MgSnN2 (R3m), (11-20) surface, 5.1 Å film by HSE06 -> calculated smallest direct gap 1.173 eV [experiment: bulk MgSnN2 (alloy, Fm-3m): band gap = 2.3 eV]
AlPO4 (I-4), (100) surface, 7.6 Å film by PBEsol -> mean distance to the nearest neighbour 1.589 Å, distance between the film's outermost nuclei 6.782 Å, shortest distance between two atoms 1.466 Å
Au1 Ce1 Sb2(100) surface (P4/nmm), 4.4 Å thin film by PBEsol -> net moment 0.25 μB per atom
ScTaMo4 (F-43m), neutral Mo vacancy, 24-atom cell by PBE -> density of states within about 0.4 eV of the Fermi level 0.790 states/eV per atom
Hf1 S2, free-standing 2D crystal by HSE06@PBE -> electron affinity 5.48 eV
N2 Ta1 W1 (P-6m2), oxygen atom occupying a nitrogen lattice site, 5.56% O substitution by r2SCAN -> lattice constant a 2.901 Å, lattice constant c 5.826 Å, mean distance from the doped site to its 6 nearest neighbours 2.300 Å, change in volume per atom 0.842 %
Al1 Mn1 Ni1(11-20) surface (P63/mmc), 6.2 Å thin film by PBE -> net moment 1.20 μB per atom
chalcopyrite CdSiAs2, indium atom occupying a cadmium lattice site, 1 out of 8 by r2SCAN -> calculated widest gap near the Fermi level 0.845 eV, calculated gap between filled and empty levels 0.000 eV [experiment: undoped CdSiAs2 (chalcopyrite, I-42d): band gap = 1.55 eV (at Γ)]
Ag2 Pt3 (C2/m) by PET-MAD-S 1.6 (machine-learned potential) -> bulk modulus 151 GPa
TiP-type ZrAs, lead atom occupying an arsenic lattice site (site 2 of 2), 1 out of 16 by PBE -> substitution energy 2.22 eV
Al5 In1 Sb6(10-10) surface (P31m), 19.6 Å thin film by LDA -> calculated smallest direct gap 1.102 eV
C2 Si1 Sn1 (P3m1), neutral vacancy on the carbon sublattice (next to 3 Si and 1 Sn), vs. pure elements, 36 atoms/cell by PBEsol -> defect formation energy 2.72 eV